{"compound": "Hf5ZrN6", "space_group": "P2/m", "system": "(001)-plane biaxial strain: +1%", "method": "r²SCAN", "a-axis length [Å]": 5.599, "b-axis lattice constant [Å]": 3.228, "lattice parameter c [Å]": 7.779, "ρ [g cm⁻³]": 12.61, "⟨d_NN⟩ [Å]": 2.252, "shortest bond length from Zr to its first coordination sphere [Å]": 2.315}
{"compound": "CdZnTe2", "space_group": "R3m", "system": "+2% biaxial strain in the (0001) plane", "method": "PBE", "a-axis length [Å]": 4.607, "lattice parameter c [Å]": 21.98, "ρ [g cm⁻³]": 5.338, "⟨d_NN⟩ [Å]": 2.742, "shortest bond length from Zn to its first coordination sphere [Å]": 2.675, "distance from Zn to its farthest first-shell neighbor [Å]": 2.772}
{"compound": "Si2As3PO14", "space_group": "P1", "method": "PBEsol", "a-axis length [Å]": 4.494, "b-axis lattice constant [Å]": 6.492, "lattice parameter c [Å]": 7.387, "ρ [g cm⁻³]": 4.269, "⟨d_NN⟩ [Å]": 1.659, "shortest bond length from Si to its first coordination sphere [Å]": 1.762}
{"compound": "Hf2WVO8", "space_group": "Cmmm", "system": "(100)-plane biaxial strain: -1%", "method": "r²SCAN", "a-axis length [Å]": 6.734, "b-axis lattice constant [Å]": 6.696, "lattice parameter c [Å]": 6.218, "ρ [g cm⁻³]": 8.527, "⟨d_NN⟩ [Å]": 1.971, "shortest bond length from Hf to its first coordination sphere [Å]": 2.020}
{"compound": "Sn4PtS2Se8", "space_group": "P3m1", "method": "rev-vdW-DF2", "a-axis length [Å]": 3.809, "lattice parameter c [Å]": 29.06, "ρ [g cm⁻³]": 6.211, "⟨d_NN⟩ [Å]": 2.670}
{"compound": "ordered Hf0.4Zr0.6O2", "space_group": "R-3m", "method": "PBE", "a-axis length [Å]": 3.606, "lattice parameter c [Å]": 44.17, "ρ [g cm⁻³]": 7.918, "⟨d_NN⟩ [Å]": 2.200}
{"compound": "monoclinic ZrO2", "space_group": "P21/c", "method": "PBE", "a-axis length [Å]": 5.192, "b-axis lattice constant [Å]": 5.244, "lattice parameter c [Å]": 5.380, "ρ [g cm⁻³]": 5.668, "⟨d_NN⟩ [Å]": 2.095, "angle between the a and c axes of the conventional cell [degrees]": 99.66, "observed": "a = 5.145, b = 5.208 Å (monoclinic (baddeleyite), on the paper's own axes), density 5850 kg/m³ (monoclinic baddeleyite, 298 K)"}
{"compound": "Mg4CdZnAs4", "space_group": "Pm", "system": "(100)-plane biaxial strain: -1%", "method": "PBEsol", "a-axis length [Å]": 6.660, "b-axis lattice constant [Å]": 4.229, "lattice parameter c [Å]": 7.222, "ρ [g cm⁻³]": 4.692, "⟨d_NN⟩ [Å]": 2.622, "shortest bond length from Cd to its first coordination sphere [Å]": 2.664}
{"compound": "SrHfO2", "space_group": "R3m", "method": "PBEsol", "a-axis length [Å]": 3.599, "lattice parameter c [Å]": 19.50, "ρ [g cm⁻³]": 6.790, "⟨d_NN⟩ [Å]": 2.115}
{"compound": "VW3Ge2Si6", "space_group": "Cm", "system": "(100)-plane biaxial strain: +1%", "method": "PBEsol", "a-axis length [Å]": 7.864, "b-axis lattice constant [Å]": 4.590, "lattice parameter c [Å]": 9.176, "ρ [g cm⁻³]": 9.188, "⟨d_NN⟩ [Å]": 2.591, "shortest bond length from Ge to its first coordination sphere [Å]": 2.579}
{"compound": "MnVSb2", "space_group": "P-3m1", "method": "PBE", "a-axis length [Å]": 3.984, "lattice parameter c [Å]": 5.879, "ρ [g cm⁻³]": 7.179, "⟨d_NN⟩ [Å]": 2.718}
{"compound": "ordered Cd0.5Hg0.5Te", "space_group": "P3m1", "method": "PBE", "a-axis length [Å]": 4.690, "lattice parameter c [Å]": 30.77, "ρ [g cm⁻³]": 6.439, "⟨d_NN⟩ [Å]": 2.875}